Computed values

| compound | space group | case | expt. | theory | remark | result |
|---|---|---|---|---|---|---|
| rhombohedral NiIn2GeO6 | R3 | - | - | DFT (PBEsol) | - | largest spin moment on one atom 1.557 μB |
| tetragonal Tl2MnSnTe4 | I-42m | (100) slab, 4.2 Å thin film | - | HSE06 hybrid DFT | not the ground state | largest spin moment on one atom 4.647 μB |
| trigonal KLiMnCl6 | P312 | (11-20) slab, 12.5 Å thin film | - | HSE06 hybrid DFT | doubtful: the cell's symmetry or starting geometry may have kept it from a lower structure | largest spin moment on one atom 3.242 μB |
| tetragonal Mg2VNi9 | P4/mmm | - | - | GAM | - | largest spin moment on one atom 0.465 μB |
| tetragonal WV2O6 | P4_2/mnm | (100) slab, 7.0 Å thin film | - | HSE12s | doubtful: the run may have ended in a false, metastable or unconverged electronic or spin state | largest spin moment on one atom 1.629 μB |
| fergusonite DyNbO4 | - | - | - | HSE06 hybrid DFT | - | largest spin moment on one atom 4.913 μB |
| Ba2NiF6 | P-3m1 | - | Ba2NiF6 (tetragonal, I4/mmm): ordered moment = 1.9 μB (for Ni, 4.2 K) | rev-vdW-DF2+SOC | - | largest spin moment on one atom 1.653 μB; largest orbital moment on one atom, in size 0.150 μB |
| hexagonal FrMnBr3 | P6_3/mmc | - | - | r2SCAN meta-GGA | not the ground state | largest spin moment on one atom 4.602 μB |
| β-Sr2SiO4 | P2_1/c | Hf substitutional on Sr (8-fold site), sublattice concentration 1/8 | - | r2SCAN meta-GGA | doubtful: differences from other cells or methods may come from unequal k-meshes, smearings or other settings | largest spin moment on one atom 0.710 μB |
| orthorhombic CdZn5O6 | C222 | N substitutional on O (next to 1 Cd and 3 Zn), sublattice concentration 1/12 | - | DFT-LDA | doubtful: differences from other cells or methods may come from unequal k-meshes, smearings or other settings | largest spin moment on one atom 0.558 μB |
| rhombohedral CoSnO3 | R-3 | - | - | PBEsol+U | - | largest spin moment on one atom 2.742 μB |
| triclinic BaCaRu2O8 | P-1 | - | - | r2SCAN+D3(BJ) | - | largest spin moment on one atom 0.913 μB |
| trigonal Cs2NaMnH6 | P-3m1 | (11-20) slab, 6.2 Å thin film | - | r2SCAN+rVV10 | - | largest spin moment on one atom 1.707 μB |
| trigonal SrCoAsO6 | P312 | - | - | DFT (PBEsol) | - | largest spin moment on one atom 1.156 μB |
| tavorite FeSO4F | C2/c | - | ordered moment = 4.32 μB (for Fe, 2 K, neutron powder diffraction) | MGGAC | not the ground state | largest spin moment on one atom 4.319 μB |
| cubic HoOH | F-43m | (110) slab, 3.7 Å thin film | - | HISS | - | largest spin moment on one atom 3.921 μB |
| triclinic Cs3MnO3 | P1 | - | - | optPBE-vdW | - | largest spin moment on one atom 3.261 μB |
| triclinic Fe8Pt6CoPd | P-1 | - | - | r2SCAN meta-GGA | - | largest spin moment on one atom 3.339 μB |
| cubic MoO2 | Fm-3m | - | - | HISS | - | largest spin moment on one atom 1.478 μB |
| orthorhombic AgCuF3 | Pnma | (001) slab, 8.3 Å thin film | - | HSE06 hybrid DFT | - | largest spin moment on one atom 0.846 μB |
| BaReF6 | R-3m | (11-20) surface, 7.5 Å film | - | r2SCAN meta-GGA | - | largest spin moment on one atom 1.728 μB |
| rosiaite-type MnSb2O6 | - | - | MnSb2O6 (P321): ordered moment = 4.12 μB (for Mn, 6 K, neutron powder diffraction) | WC | - | largest spin moment on one atom 4.607 μB |
| Ba2Tb2Co4O11 | Pmmm | - | - | HSE06 hybrid DFT | - | largest spin moment on one atom 5.940 μB |
| TiMo2NbS8 | Imm2 | neutral Mo vacancy, 24-atom cell | - | rVV10 | - | largest spin moment on one atom 0.379 μB |